compound & symmetry & system & measured & method & remark & result \\
\hline
Pu2C3-type La₂C₃ & - & biaxial ε∥ = +1.6%, (001) plane & - & PET-MAD-S 1.6 (machine-learned potential) & - & E_strained − E_unstrained 4.808 meV atom⁻¹; average in-plane stress (tensile positive) 2.774 GPa \\
ZnHgSeTe & P3m1 & - & - & SevenNet-l3i5 (machine-learned potential) & without LO-TO splitting & top zone-centre optical mode 165 1/cm \\
h-MgO & P6₃/mmc & biaxial ε∥ = -1.6%, (112̄0) plane & unstrained MgO (rock salt, Fm-3m): band gap 7.83 eV & HSE06@PBE & - & computed energy gap 4.97 eV \\
NiPd & P6̄m2 & - & - & EAM (force field) & - & Hill shear modulus 45.72 GPa; Hill Young's modulus EH 124.7 GPa; elastic stiffness coefficient c11 228.4 GPa; elastic stiffness coefficient c12 136.7 GPa; elastic stiffness coefficient c13 98.55 GPa; elastic stiffness coefficient c33 245.5 GPa \\